[HSE12s+SOC] YNi3Cu2 (P6/mmm) (remark: without LO-TO splitting): maximum zone-center phonon frequency (no LO-TO splitting) = 295 cm^-1
[r2SCAN] YRuIr (Imma), -3% (001) biaxial strain: DOS near EF (about ±0.2 eV) = 0.886 states/eV per atom, strain-induced change in total energy = 22.18 meV/atom, avg. in-plane stress (+ = tension) = -6.896 GPa
[LDA] GeP (R3m): DOS near EF (about ±0.2 eV) = 0.060 states/eV per atom
[HSE06] SnSi4Ge2C (Pm), +2% (001) biaxial strain (remark: without LO-TO splitting): maximum zone-center phonon frequency (no LO-TO splitting) = 749 cm^-1
[r2SCAN] Ba3In4O9 (R32): a = 5.910 Å, cell parameter along the c axis = 24.47 Å, mass density = 6.832 g/cc, average distance from each atom to its closest neighbor = 2.252 Å, average distance d_avg from Ba to the 3 nearest atoms = 2.722 Å
[PBEsol] delafossite AgAlO2 (R-3m): calculated bandgap energy = 1.52 eV [observed: optical gap = 3.6 eV (powder, diffuse reflectance)]
[PBEsol] SrPb2Bi (P4/mmm) (remark: doubtful): mean Fermi velocity ⟨vF⟩ = 6.284 10⁵ m/s
[r2SCAN+D3(BJ)-ATM] WSi5C6 (P3m1): average volume per atom = 10.7 Å3/atom
[TASK] In3P2As (Imm2): calculated bandgap energy = 1.33 eV
[r2SCAN] TiRuO3 (R-3): calculated bandgap energy = 0.45 eV
[optB86b-vdW] SrPbAs (Cmcm): calculated bandgap energy = 0.00 eV
[AM05] MgLuScIn (F-43m): average volume per atom = 22.9 Å3/atom
[SevenNet-0 (machine-learned potential)] palmierite-type Ba3Nb2O8 (R-3m), -3% (10-10) biaxial strain: strain-induced change in total energy = 13.70 meV/atom, avg. in-plane stress (+ = tension) = -4.095 GPa
[HSE06] ordered Mg0.5Cd0.25Zn0.25Se (P3m1): calculated Eg^dir = 2.354 eV
[PBEsol] LiCaAs (P-6m2) (remark: without LO-TO splitting): maximum zone-center phonon frequency (no LO-TO splitting) = 454 cm^-1
[MACE-MPA-0 (machine-learned potential)] ordered LaInSi0.5Ge1.5 (P3m1): average volume per atom = 24.9 Å3/atom
[r2SCAN] Pt5InP (P4/mmm) (remark: doubtful): bulk resistivity at room temperature = 16.8 μΩ-cm
[HISS] ordered Mg0.5Hg0.25Zn0.25S (P3m1): calculated bandgap energy = 2.61 eV
[PBEsol] GaAl4BAs6 (Cm): average volume per atom = 21.1 Å3/atom
[HSE06+D3(BJ)] Y2GeBr2 (R-3m): ΔEf = -1.81 eV atom⁻¹
[SevenNet-0 (machine-learned potential)] HfCu2Si2 (I4/mmm): C44 = 36.70 GPa, Poisson's ratio (Voigt–Reuss–Hill average) = 0.384, aggregate compressional wave velocity VP = 4.676 km s⁻¹, S-wave velocity of the polycrystalline material = 2.031 km s⁻¹, Debye temperature ΘD from the average sound velocity = 281.8 K
[optB88-vdW] Sr3Zn4 (Immm): DOS near EF (about ±0.2 eV) = 0.863 states/eV per atom
[PET-MAD-S 1.6+D3(BJ) (machine-learned potential)] LaY2F3At6 (Cm): ΔEf = -2.47 eV atom⁻¹
[PET-OMat-S (machine-learned potential)] Sr4GeS5 (I4): ΔEf = -1.75 eV atom⁻¹